DFT results

6H-ZnS (P63mc, No. 186), input structure: variant 2 in space group P63mc by GGA-PBE -> formation energy -0.8 eV/atom; vs experimental value: ZnS (F-43m): formation enthalpy -205.98 kJ/mol (298 K, more stable of two crystalline forms)
orthorhombic ZrV3N4 (Cmmm, No. 65) by revPBE (remark: not the ground state; doubtful: it includes the strain energy of another functional's geometry) -> formation energy -1.2 eV/atom
hexagonal Ta2MoN3 (P-6, No. 174) by GGA-PBE -> volume 11 Å³/atom
TaNbN2 (C2), -1.2% uniaxial strain along [100] by GGA-PBE -> volume 11 Å³/atom
tetragonal Pb3S2Se (I4/mmm, No. 139), biaxially strained by +2.4% in the (001) plane, cell otherwise fixed by HSE06@PBE -> calculated band gap 0.9 eV
tetragonal ordered Hf0.25Zr0.75O2 (P-4m2, No. 115) by MACE-MPA-0+D3(BJ) (machine-learned potential) -> volume 11 Å³/atom
Ti2AuCuSi4 (P-4m2) by GGA-PBEsol -> formation energy -0.5 eV/atom
RbFeTlF6 (Imma) by r²SCAN -> largest spin moment on one atom 4.240 μB
orthorhombic AgInClBr (Amm2, No. 38), -1.5% axial strain in the [100] direction by rev-vdW-DF2 -> volume 28 Å³/atom
cubic ZrPd5 (F-43m, No. 216) by PET-OMat-S (machine-learned potential) -> lowest optical phonon at the zone centre (negative if imaginary) -48.61 cm⁻¹
bcc Fe by GGA-PBE -> volume 11 Å³/atom; vs experimental value: volume 11.78 Å³/atom (diffraction)
trigonal CsCu3S2 (P-3m1, No. 164), -4.5% strain along the [1-100] axis, no transverse cell relaxation by GGA-PBE (remark: without LO-TO splitting) -> highest zone-center phonon frequency 424 cm-1
cubic NiRu (Pm-3m, No. 221), in the unit cell of NiAl by GGA-PBE -> density of states within about 0.2 eV of the Fermi level 1.162 states/eV per atom, mean Fermi velocity 4.182 10⁵ m/s, largest spin moment on one atom 0.000 μB
monoclinic ordered Zr0.4Ti0.6N (C2/m, No. 12) by MACE-MPA-0 (machine-learned potential) -> bulk modulus 238 GPa
In8Te4Se3S, sheet by GGA-PBEsol (remark: doubtful) -> ionization energy 5.3 eV
rhombohedral AgAl (R-3m, No. 166), under biaxial strain of +2.4% in the (0001) plane by EAM (force field) (remark: doubtful: it relaxed to a cell whose proportions differ from the given one's by over 8%) -> energy relative to the unstrained cell 8.749 meV/atom, mean in-plane stress, positive in tension 3.169 GPa
orthorhombic CuSbF2Br2 (Pmn21, No. 31) by PBEsol+D3(BJ) -> mean electron effective mass 0.63 m_e
Mg3GeO4 (Cm) by rev-vdW-DF2 -> density 4.005 g/cm³, mean distance to the nearest neighbour 2.019 Å, lattice constant a 4.284 Å, lattice constant b 4.220 Å, lattice constant c 9.796 Å, β of the conventional cell 101.2 °
hexagonal LaPt3B (P6/mmm, No. 191), under biaxial strain of -0.8% in the (0001) plane by r²SCAN -> strain normal to the (0001) plane 1.209 %
L12 FeNi3 by GGA-PBE -> volume 11 Å³/atom; vs experimental value: volume 11.14 Å³/atom (diffraction)
trigonal Ge5Si7 (P3m1, No. 156) by SevenNet-l3i5 (machine-learned potential) -> formation energy 0.0 eV/atom
monoclinic ordered Ge0.25Si0.75O2 (C2, No. 5) by r²SCAN (remark: without LO-TO splitting) -> highest zone-center phonon frequency 1181 cm-1
tetragonal Cs2PbSnCl6 (P4/m, No. 83) by GGA-PBEsol -> hole mass (harmonic mean over directions) 0.169 m_e
WMoTe4, sheet, +2% biaxial strain in its plane by GGA-PBEsol -> calculated smallest direct gap 0.988 eV